Computed values

## half-Heusler TiPdGe, +1.5% equibiaxial strain in (110), other strain components zero
TASK results
calculated band gap: 0.7 eV

## FrMnBr<sub>3</sub> (space group P6<sub>3</sub>/mmc)
hybrid DFT (HSE06) results
remark: not the ground state
calculated band gap: 3.9 eV

## Ga<sub>2</sub>PbBr<sub>6</sub> (space group R3), -3% (0001) biaxial strain
r²SCAN+D3(BJ) results
calculated band gap: 3.1 eV

## PbAs<sub>2</sub>Te<sub>4</sub> (space group R-3m)
DFT (LDA) results
remark: doubtful: the gap is so narrow that the bands may be crossed or inverted
calculated smallest direct gap: 0.241 eV

## Tl2HgSiSe4 (space group I-42m), +1.5% biaxial strain in the (100) plane
PET-OMat-S (machine-learned potential) results
energy relative to the unstrained cell: 1.970 meV/atom
mean in-plane stress, positive in tension: 0.716 GPa

## CuPtSb (space group F-43m)
rSCAN results
formation energy: -0.2 eV/atom

## zinc-blende mercuric telluride, -1.5% (001) biaxial strain
DFT (r2SCAN) results
lowest optical phonon at the zone centre (negative if imaginary): 101.5 cm⁻¹

## Sc<sub>2</sub>TaTi<sub>3</sub>Fe<sub>6</sub> (space group I4mm)
PET-OMat-S (machine-learned potential) results
volume: 14 Å³/atom

## B1 gallium antimonide
DFT (PBEsol) results
remark: without LO-TO splitting
highest zone-center phonon: 126 cm-1
expt.: GaSb (F-43m): highest zone-centre phonon = 226 cm⁻¹ (by Raman scattering, on a bulk sample)

## Au<sub>2</sub>In<sub>2</sub>Sb (space group P-3m1)
MS-B86bl results
remark: doubtful: it includes the strain energy of another functional's geometry
formation energy: -0.2 eV/atom

## MgZnLa<sub>4</sub>N<sub>4</sub> (space group Cmmm)
PET-OMAD-S (machine-learned potential) results
volume: 18 Å³/atom

## TaGe<sub>2</sub> (tantalum digermanide) (space group P6<sub>2</sub>22), external pressure of 5 GPa
HSE12s results
calculated band gap: 0.0 eV
expt.: TaGe2 (C40, P6222) at ambient pressure: band gap = 0 eV (a metal, no gap)

## CsYIn<sub>2</sub>I<sub>4</sub>Br<sub>2</sub> (space group P1), uniaxially strained by +2% along [001], zero transverse strain
GW (G₀W₀@r²SCAN) results
calculated smallest direct gap: 4.122 eV

## MgSiO3 (space group C2/m)
DFT (r2SCAN) results
shortest distance from O to its first shell of neighbours: 1.590 Å
longest distance from O to its first shell of neighbours: 1.699 Å

## Sc<sub>4</sub>SnO<sub>2</sub>Se (space group P-6m2)
HISS results
calculated band gap: 0.0 eV

## IrVHf2O8 (space group Cmm2), on the lattice of Hf2NbIrO8
DFT (r2SCAN) results
calculated smallest direct gap: 0.448 eV

## Si2Se3S (space group P21)
SCAN+rVV10 results
hole mass (harmonic mean over directions): 1.296 m_e
energy of mixing from SiS2 and SiSe2 in the P21/c structure: 2.578 meV/atom

## GaAs (space group P42/mnm)
LAK results
calculated smallest direct gap: 1.034 eV
expt.: GaAs (F-43m): band gap = 1.5 eV (0 K)

## Cs<sub>4</sub>In<sub>4</sub>PoTe<sub>3</sub> (space group I4mm)
DFT (r2SCAN) results
density: 4.907 g/cm³
mean distance to the nearest neighbour: 3.476 Å
lattice constant a: 7.523 Å
lattice constant c: 18.92 Å
mean distance from the In site to its 4 nearest neighbours: 3.273 Å

## LaAgMoWO<sub>8</sub> (space group I-4)
DFT (r2SCAN) results
electron effective mass: 2.07 m_e

## Au<sub>2</sub>CuSbSe<sub>4</sub> (space group I-42m), external pressure of 1.5 GPa
r²SCAN+SOC results
density of states within about 0.2 eV of the Fermi level: 0.413 states/eV per atom

## PdNi<sub>8</sub> (space group I4/mmm)
HISS results
volume: 13 Å³/atom

## CsNa<sub>2</sub>Au<sub>3</sub> (space group P4/mmm)
DFT (r2SCAN) results
formation energy: -0.3 eV/atom

## TaB (space group Cmcm), +1.5% uniaxial strain along [001], other dimensions held
mTASK results
density of states within about 0.2 eV of the Fermi level: 0.183 states/eV per atom
mean Fermi velocity: 7.163 10⁵ m/s